Calculated properties

Hf₃SSe₅ (space group P3m1), under 2 GPa pressure by PBE+D3(BJ) (remark: without LO-TO splitting) → top optical phonon 312 cm⁻¹
Pb₂ZrTiO₆ (space group I4mm) by DFT-PBE (remark: without LO-TO splitting) → top optical phonon 774 cm⁻¹
Ge₁₁Si (space group Cm) by Tersoff (force field) (remark: without LO-TO splitting) → top optical phonon 421 cm⁻¹
Si2N2O (space group Cmc21), at 16 GPa by PET-OMAD-S (machine-learned potential) (remark: without LO-TO splitting) → top optical phonon 1057 cm⁻¹
KNaBi₂O₆ (space group R3) by SevenNet-0 (machine-learned potential) (remark: without LO-TO splitting) → top optical phonon 537 cm⁻¹
TiNbSi₂ (space group Immm), uniaxially strained by -2.4% along [010] by DFT-PBEsol (remark: without LO-TO splitting) → top optical phonon 385 cm⁻¹
InGa₂Al₃P₆ (space group Pm) by DFT-PBEsol (remark: without LO-TO splitting) → top optical phonon 440 cm⁻¹
WS₂, atomically thin sheet by PET-OMat-S (machine-learned potential) (remark: without LO-TO splitting) → top optical phonon 425 cm⁻¹
K₄AlTaCl₁₂ (space group R3̄m) by MACE-MPA-0 (machine-learned potential) (remark: doubtful: it relaxed to a cell whose proportions differ from the given one's by over 8%; without LO-TO splitting) → top optical phonon 362 cm⁻¹
tetragonal BaTiO₃, (110) in-plane biaxial strain of +3%, no out-of-plane cell relaxation by DFT-PBE (remark: without LO-TO splitting) → top optical phonon 620 cm⁻¹ [expt.: unstrained BaTiO3 (P4mm): highest zone-centre phonon = 519 cm⁻¹ (polycrystal, Raman)]
GaAlN2 (space group R3m) by PET-OMAD-S+D3(BJ) (machine-learned potential) (remark: without LO-TO splitting) → top optical phonon 716 cm⁻¹
TiHfCN (space group P4/mmm), biaxial ε∥ = +2.25%, (001) plane by MACE-MPA-0 (machine-learned potential) (remark: without LO-TO splitting) → top optical phonon 564 cm⁻¹
CuBiF₄ (space group Cmmm) by DFT-PBEsol (remark: without LO-TO splitting) → top optical phonon 405 cm⁻¹
Nb2S5 (space group Pbam) by PET-MAD-S 1.6 (machine-learned potential) (remark: without LO-TO splitting) → top optical phonon 497 cm⁻¹
rutile GeO₂, uniaxially strained by +2% along [001] by rigid-ion Morse (force field) (remark: without LO-TO splitting) → top optical phonon 969 cm⁻¹ [expt.: unstrained GeO2 (rutile, P42/mnm): highest zone-centre phonon = 870 cm⁻¹ (single crystal, B2g, Raman)]
LiAgCl₂ (space group R3̄m), uniaxially strained by -1.6% along [11̄00] by SevenNet-l3i5 (machine-learned potential) (remark: without LO-TO splitting) → top optical phonon 259 cm⁻¹